First-principles data

Compound, Symmetry, System, Functional, Remark, Result, measured
Au2Sn, P63/mmc, -, r²SCAN, -, calculated band gap 0.00 eV, -
TaNbS2Se2, -, "sheet, uniaxial Δa/a0 = -2%, with a the shortest lattice vector", GGA-PBEsol, -, "density of states within about 0.2 eV of the Fermi level 0.521 states/eV per atom; energy relative to the unstrained cell 4.177 meV/atom; uniaxial stress, positive in tension -1.963 N/m", -
orthorhombic PbSSe4, Pmn21, -, PBE0, -, calculated band gap 0.00 eV, -
tetragonal TiWO5, I4mm, -, GGA-PBE, -, volume 17.5 Å³ per atom, -
monoclinic AlBAs2, C2/m, -, rev-vdW-DF2, -, density of states within about 0.4 eV of the Fermi level 0.103 states/eV per atom, -
fluorite-type SnO2, Fm-3m, -, r2SCAN+rVV10, -, shear modulus (Hill average) 75.43 GPa; Young's modulus (Hill average) 205.2 GPa; elastic constant C11 580.3 GPa; elastic constant C12 77.75 GPa; elastic constant C44 23.20 GPa, "SnO2 (P42/mnm): shear modulus = 101.7 GPa, Young's modulus = 262 GPa (single crystal, Voigt-Reuss-Hill average of ultrasonic elastic constants)"
hexagonal FeS, P63mc, -, PW91, doubtful, density of states within about 0.2 eV of the Fermi level 1.039 states/eV per atom; mean Fermi velocity 2.713 10⁵ m/s, -
trigonal Pt2Al3, P-3m1, -, EAM (force field), -, lowest optical phonon at the zone centre (negative if imaginary) 74.82 cm⁻¹, -